First-principles data

LDA run on TlSbPF [R3m], +1.5% uniaxial strain along [1-100], other dimensions held (remark: doubtful: it relaxed to a cell whose proportions differ from the given one's by over 8%) finished: strain energy = 1.535 meV per atom, axial stress under uniaxial loading (tensile positive) = 1.480 GPa
LDA run on WO2F2 [Pmc21, orthorhombic], (100) biaxial strain, ε∥ = +2%, ε⊥ = 0 (remark: doubtful) finished: me* = 0.83 m0
LDA run on GeSb2Se4, 2D sheet, in-plane strain: -1.5%, biaxial (remark: doubtful) finished: E_vac − E_CBM = 5.40 eV
GGA-PBE run on ilmenite LiNbO3, under biaxial strain of -1.2% in the (0001) plane finished: V/N = 11.4 Å3/atom [experiment: unstrained LiNbO3 (R-3): volume 11.26 Å³/atom (diffraction)]
LDA run on ordered Cd0.5Hg0.5O [P4/mmm, tetragonal] finished: density of states within about 0.2 eV of the Fermi energy = 0.180 states/eV per atom, mean magnitude of the group velocity on the Fermi surface = 3.582 10⁵ m/s
GGA-PBEsol run on Ga2O3 [R-3, rhombohedral] finished: ε(0) = 14.5 [experiment: Ga2O3 (β, monoclinic, C2/m): static permittivity 10]
GGA-PBEsol run on ZnO, [0001], [11-20] shear strain component = +5.4% finished: calculated minimum vertical band gap = 0.659 eV [experiment: unstrained ZnO (wurtzite, P63mc): band gap 3.37 eV (bulk)]
MACE-MPA-0 (machine-learned potential) run on NaLaZr2O6 [P4/mmm, tetragonal] (remark: without LO-TO splitting) finished: ω_max(Γ) = 772 cm-1
GGA-PBE run on AlYO3 [P3m1, trigonal], under biaxial strain of +2% in the (0001) plane finished: V/N = 12.7 Å3/atom [experiment: unstrained AlYO3 (P63/mmc): volume 12.34 Å³/atom (diffraction)]
GGA-PBE run on TiSe2, 2D sheet, in-plane strain: +0.5%, biaxial finished: density of states within about 0.2 eV of the Fermi energy = 0.261 states/eV per atom, strain energy = -0.047 meV per atom, average in-plane stress σ2D (+ tensile, − compressive) = 0.359 N/m
RPBE run on ordered Na1.5Li1.5P [P3m1, trigonal] finished: formation energy from the elements = -0.45 eV per atom
GGA-PBE run on Pb3Hf2SnO9 [P4mm, tetragonal] finished: directionally averaged hole effective mass (harmonic mean) = 0.745 m0